PET-OMat-S (machine-learned potential) predicts that RuPdNi2Ge4 (No. 6) has a ΔEf of -0.29 eV atom⁻¹.
r2SCAN predicts that GaScO3 (No. 8) (remark: doubtful: it includes the strain energy of another functional's geometry) has a ΔEf of -2.88 eV atom⁻¹.
PBEsol gives CaMgNb2P4 (No. 123) (remark: doubtful: it includes the strain energy of another functional's geometry) a ΔEf of -0.66 eV atom⁻¹.
vdW-DF predicts that Mo2S2SeTe (No. 156) has a ΔEf of -0.62 eV atom⁻¹.
r2SCAN predicts that NaZnP (No. 129) has a ΔEf of -0.53 eV atom⁻¹.
PBEsol predicts that LiSbS2 (No. 15) has a ΔEf of -0.73 eV atom⁻¹.
RPBE predicts that ZrAlB4 (No. 47) (remark: doubtful: it includes the strain energy of another functional's geometry) has a ΔEf of -0.45 eV atom⁻¹.
revPBE gives Mo3Ga (Cmmm) (remark: doubtful: it includes the strain energy of another functional's geometry) a ΔEf of 0.01 eV atom⁻¹. Experimentally, Mo3Ga (Pm-3n) has a formation enthalpy of -66.4 kJ/mol, or -0.172 eV/atom (powder, high-temperature direct synthesis calorimetry).
r2SCAN gives YZrFe4 (No. 216) (remark: doubtful: it includes the strain energy of another functional's geometry) a ΔEf of -0.05 eV atom⁻¹.
PBE gives In4NPAs2 (I-4) (remark: doubtful: it includes the strain energy of another functional's geometry) a ΔEf of -0.08 eV atom⁻¹.
PBEsol gives tetragonal Nb4N3 a ΔEf of -1.20 eV atom⁻¹.
rev-vdW-DF2 gives Hf3S4Se2 (No. 156) a ΔEf of -1.60 eV atom⁻¹.